YInO2 (No. 194) by rev-vdW-DF2 => N(E) within ~0.2 eV of E_F 0.206 states/eV per atom
TiBa6O8 (No. 225) by PET-MAD-S 1.6+D3(BJ) (machine-learned potential) (remark: without LO-TO splitting) => highest optical phonon frequency at Γ 530 cm^-1
ZnSrBaGe (No. 38) by DFT (r2SCAN) => ρ 4.634 g cm⁻³, avg. NN distance r_NN 2.990 Å, a 4.476 Å, b-axis length 4.784 Å, c 12.15 Å, average distance from the Zn site to its 2 nearest neighbors 2.618 Å
tetragonal platinum(II) sulfide, -1% uniaxial deformation along [100] by WC => lowest q = 0 optical phonon frequency ν_opt (minus sign if imaginary) 105.1 cm^-1
ZnTi4 (No. 139), (100) in-plane biaxial strain of +1.2% by DFT (LDA) => N(E) within ~0.2 eV of E_F 1.335 states/eV per atom
Ir3Ru3MoTi (No. 99) by hybrid DFT (HSE06) => N(E) within ~0.2 eV of E_F 0.638 states/eV per atom
Rb2InBiI6 (R3), at 1 GPa by DSH => calculated bandgap energy 1.09 eV
CdGa4P4Se (R3m) by TASK => calculated minimum vertical band gap 2.250 eV
Te2O3F2 (No. 2) by PET-MAD-S 1.6+D3(BJ) (machine-learned potential) (remark: without LO-TO splitting) => highest optical phonon frequency at Γ 730 cm^-1
Sn2GeSi7 (R3m) by DFT (r2SCAN) (remark: doubtful: the gap is so narrow that the bands may be inverted) => m_h* (harmonic average over directions) 0.172 m0
Ga4In2AuAgLa2 (No. 5), (001) in-plane biaxial strain of +0.8% by r²SCAN+SOC => N(E) within ~0.2 eV of E_F 0.284 states/eV per atom
Ga2In5Sb3As4 (No. 160), -1.2% uniaxial deformation along [0001] by CHGNet 0.3.0 (machine-learned potential) => volume 30.4 A^3/atom
Ga6Ca4O13 (No. 217) by DFT (r2SCAN) => highest Gamma-point phonon wavenumber of the calculated cell 752.5 cm^-1
AlGaIn2P4 (No. 8), (100) in-plane biaxial strain of -2.4% by DFT-PBEsol (remark: without LO-TO splitting) => highest optical phonon frequency at Γ 430 cm^-1
ZnSc2GeO6 (No. 146) by rigid-ion Morse (force field) => lowest q = 0 optical phonon frequency ν_opt (minus sign if imaginary) 141.4 cm^-1
PdCr4 (No. 69) by DFT-PBEsol => lowest q = 0 optical phonon frequency ν_opt (minus sign if imaginary) -98.16 cm^-1
GaPt6Sb (No. 225) by optB88-vdW => N(E) within ~0.2 eV of E_F 0.456 states/eV per atom
Ga2InN2As (No. 44), +1.5% (001) biaxial strain, out-of-plane dimension fixed by MACE-MPA-0 (machine-learned potential) (remark: doubtful: it relaxed to a cell whose proportions differ from the given one's by over 8%) => lowest q = 0 optical phonon frequency ν_opt (minus sign if imaginary) 62.31 cm^-1
LuAcK2Se4 (No. 10) by DFT (r2SCAN) (remark: without LO-TO splitting) => highest optical phonon frequency at Γ 164 cm^-1
AlAuHf (No. 189) by DFT-PBEsol => N(E) within ~0.2 eV of E_F 0.362 states/eV per atom, ΔE (vs. F-43m phase) -68.41 meV per atom
Cr3VB2 (No. 42), -0.8% uniaxial deformation along [001] by DFT-PBEsol => volume 9.4 A^3/atom
L12 FeNi3, -3% uniaxial deformation along [110] by EAM (force field) => volume 10.9 A^3/atom [experimental value: unstrained FeNi3 (Pm-3m): volume = 11.14 Å³/atom (diffraction)]
BaAuGa3 (I4mm) by DFT (r2SCAN) => ρ 7.977 g cm⁻³, avg. NN distance r_NN 2.810 Å, a 4.525 Å, c 11.05 Å, mean first-shell distance ⟨R⟩ for the Ga site 2.684 Å
MoN2F4 (No. 2), +1.6% uniaxial deformation along [100] by rVV10 (remark: doubtful: the gap is so narrow that the bands may be crossed or inverted) => calculated bandgap energy 0.08 eV